First-principles data

cubic vanadium iridium germanide (VIrGe) in #216 was studied in PBE0-1/3, where its calculated band gap equals 2.6 eV.
Within HSE, rhombohedral NiSiO₃ (nickel metasilicate) in #148 (-0.75% uniaxial strain along [0001]) is found to have a calculated band gap of 5.1 eV.
Experimentally, ThNCl (P4/nmm) has a band gap of 3.79 eV (UV-vis diffuse reflectance). rhombohedral ThNCl (thorium nitride chloride) in #166 was studied in GGA-PBEsol, where its calculated band gap equals 2.0 eV.
monoclinic Sr-Mg-Al-In compound Sr₂MgAlIn₂ in #8 was studied in r²SCAN, where its calculated band gap equals 0.0 eV.
Experimentally, unstrained In2O3 (cubic, Ia-3) has a band gap of 2.8 eV. Within GGA-PBEsol, cubic diindium trioxide (+3% biaxial strain in the (111) plane) is found to have a calculated band gap of 0.8 eV.
Measurements on unstrained TaNO (C2/m) find an optical gap of 2.15 eV (roughly, at an unstated temperature). Within SCAN+rVV10, TaNO in C2/m (-1.5% uniaxial strain along [001]) is found to have a calculated band gap of 2.6 eV.
SrYAgSe3 in Cmcm was studied in HSE12+SOC, where its calculated band gap equals 2.4 eV.
Within HSE, cubic ordered GaP₀.₇₅Sb₀.₂₅ in #215 is found to have a calculated band gap of 1.1 eV.